{"formula": "W2S3Se", "sg": "Pm", "case": "sheet, 1 layer", "xc": "HSE06@PBE", "calculated smallest direct gap [eV]": 2.409}
{"formula": "Ag4WO4", "sg": "I4/mmm", "xc": "r2SCAN meta-GGA", "calculated smallest direct gap [eV]": 1.147}
{"formula": "In2SbI", "sg": "P63mc", "case": "nanosheet, 2 layers", "xc": "HSE06@PBE", "calculated smallest direct gap [eV]": 1.304}
{"formula": "WSTe", "sg": "P-3m1", "case": "nanosheet, 5 layers", "xc": "HSE06@PBE", "calculated smallest direct gap [eV]": 2.009}
{"formula": "BaCdPF (100)", "sg": "P4/nmm", "case": "6.4 Å film", "xc": "HSE06@PBE", "calculated smallest direct gap [eV]": 1.529}
{"formula": "GaSc2N3", "sg": "P-3m1", "xc": "HSEsol", "calculated smallest direct gap [eV]": 3.169}
{"formula": "zinc-blende GaN (110)", "case": "6.4 Å film", "xc": "HSE06@PBE", "calculated smallest direct gap [eV]": 2.895, "measured": "bulk GaN (zincblende, F-43m): band gap 3.24 eV (300 K, direct)"}
{"formula": "Y2Si3N4O3", "sg": "P-421m", "xc": "DFT (PBEsol)", "calculated smallest direct gap [eV]": 3.363}
{"formula": "Sb2S3", "sg": "Pnma", "case": "sheet, 3 layers", "xc": "r2SCAN+rVV10", "calculated smallest direct gap [eV]": 1.543, "measured": "bulk Sb2S3 (Pnma): smallest direct gap 1.72 eV (single crystal, optical absorption)"}
{"formula": "CdAs", "case": "(010) film, about 8 Å thick", "xc": "HSE06 hybrid DFT", "calculated smallest direct gap [eV]": 1.278}
{"formula": "SrI2 (100)", "sg": "Pnma", "case": "18.9 Å film", "xc": "HSE06@PBE", "calculated smallest direct gap [eV]": 4.748}
{"formula": "BiSb3Se6", "sg": "Cm", "case": "sheet, 1 layer", "xc": "HSE06@PBE", "calculated smallest direct gap [eV]": 1.357}
{"formula": "beta-GaAlO3", "sg": "C2/m", "case": "(100) surface, 17.9 Å film", "xc": "HSE06@PBE", "calculated smallest direct gap [eV]": 4.898, "measured": "GaAlO3 (alloy, R-3c): band gap 6.45 eV (film, XPS energy-loss onset)"}
{"formula": "rock-salt ZnO", "sg": "Fm-3m", "case": "(110) surface, 10.7 Å film", "xc": "HSE06 hybrid DFT", "calculated smallest direct gap [eV]": 1.444, "measured": "bulk ZnO (P63mc): band gap 3.2 eV (300 K)"}
{"formula": "ZrO2", "case": "(001)-oriented film, about 8 Å thick, with Se for the outermost O", "xc": "PBE+SOC", "calculated smallest direct gap [eV]": 0.823}
{"formula": "MgSiO3", "case": "(100)-oriented film, about 10 Å thick (on the ordered crystal's own axes), with Sn for the outermost Si", "xc": "HSE06@PBE", "calculated smallest direct gap [eV]": 4.181}